DFT results

1. lanthanum scandate in P3m1: rSCAN calculated bandgap 3.94 eV [lab value: LaScO3 (Pnma): band gap 6.0 eV (onset of optical conductivity)]
2. matlockite-type SrFCl in P4/nmm: GW (G0W0@PBE) calculated bandgap 8.67 eV
3. NaCl-type hafnium carbide, +2% biaxial strain in the (001) plane: PBE+SOC calculated bandgap 0.00 eV
4. NbTaCr2N2 in P4mm: LDA (remark: doubtful) calculated bandgap 0.00 eV
5. sodium tetrathiostannate in P4̄2₁c, +2% uniaxial strain along [110]: r2SCAN calculated bandgap 2.56 eV [lab value: unstrained Na4SnS4 (tetragonal, second modification): band gap 3.25 eV]
6. HfWCSi in R3m: r²SCAN+rVV10 calculated bandgap 0.00 eV
7. Li2GeMoS6 in R-3: HSE06 calculated bandgap 0.00 eV
8. intermetallic Pd₂Au₃Ag in C2/m: PBEsol calculated bandgap 0.00 eV
9. ScInSi₂O₇ in C2, +2% uniaxial strain along [010]: LDA calculated bandgap 3.51 eV
10. tetragonal lead titanate in P4mm, +3% uniaxial strain along [001]: HSE06 calculated bandgap 2.98 eV
11. SiC₇ in P4̄3m: HSE06 calculated bandgap 3.78 eV
12. SbInNi₂O₆ in R3, +3% biaxial strain in the (0001) plane, other dimensions held: HSE03 calculated bandgap 2.18 eV
13. YLuSi2O7 in C2: PBEsol calculated bandgap 4.63 eV
14. TiGeO4 in F-43m, at 6 GPa: rSCAN calculated bandgap 5.16 eV
15. mercury zinc telluride Hg₂ZnTe₃ in C2, -2% biaxial strain in the (100) plane: PBE0@PBE calculated bandgap 1.38 eV
16. ZrSiO4 in P4/nbm: GW (G0W0@PBE) calculated bandgap 5.11 eV [lab value: ZrSiO4 (I41/amd): band gap 7.1 eV (estimate from synchrotron-excited luminescence spectra)]